First-principles data

| Compound | Method | Net moment [μB/atom] | measured |
|---|---|---|---|
| L12-ordered CoPt₃ | HSE06+D3 | 0.82 | saturation moment per atom = 0.7 μB |